{"compound": "RhTbGe", "space_group": "Pnma, No. 62", "method": "r2SCAN meta-GGA", "ρ_calc [g/cm³]": 9.87, "decomposition energy (negative if stable) [meV/atom]": -28, "DOS at the Fermi level [per eV per atom]": 0.42}
{"compound": "La2ZnSb4", "space_group": "P-4m2", "method": "r2SCAN+rVV10", "shear modulus G [GPa]": 30, "Young's modulus (Y) [GPa]": 77}
{"compound": "SnZr₂HfO₈", "space_group": "P2, No. 3", "system": "(001) surface, on: cation", "method": "r2SCAN meta-GGA", "remark": "with the H2O split", "E_ads (H₂O, metal/metalloid ion site) [eV]": -1.78, "H₂O adsorption energy minus NH₃ adsorption energy on a metal/metalloid cation [eV]": -0.28}
{"compound": "hexagonal TaSi₂", "measured": "volume 14.47 Å³/atom (diffraction)", "method": "r2SCAN meta-GGA", "cell volume per atom [Å^3/atom]": 14.4}
{"compound": "BeAg₂SiS₄", "space_group": "I4̄, No. 82", "system": "(110) surface", "method": "r2SCAN+rVV10", "remark": "a learned potential puts a cut that couldn't be used 0.07 J/m² lower", "semilocal ionization energy [eV]": 5.99, "electron affinity χ from a semilocal functional [eV]": 3.29}
{"compound": "SrLiAs", "space_group": "Pnma, No. 62", "system": "(102) surface", "method": "r2SCAN meta-GGA", "surface formation energy [J/m²]": 0.76}
{"compound": "CaCo₃P₄O₁₄", "space_group": "P2₁/c, No. 14", "method": "r2SCAN+U", "heat of formation [eV atom⁻¹]": -2.38}
{"compound": "ZnSr₂TeO₆", "space_group": "C2/m, No. 12", "method": "HSE06 hybrid DFT", "remark": "or more", "smallest HSE06 direct gap between the first and second conduction bands near the band edge [eV]": 3}
{"compound": "PdTiSi", "space_group": "Pnma, No. 62", "system": "(101) surface", "method": "r2SCAN meta-GGA", "surface formation energy [J/m²]": 2.26}
{"compound": "Hf₄C₃", "space_group": "R3̄m, No. 166", "method": "r2SCAN meta-GGA", "heat of formation [eV atom⁻¹]": -0.96}
{"compound": "Lu₁₂Y₁₁MoO₄₈", "space_group": "Cm, No. 8", "method": "HSEsol", "remark": "the magnetic order is undecided", "net magnetic moment μ [μB/atom]": 0.01}
{"compound": "Hg₃Zr₅", "space_group": "I4/mcm, No. 140", "system": "(211) surface", "method": "r2SCAN meta-GGA", "surface formation energy [J/m²]": 1.60}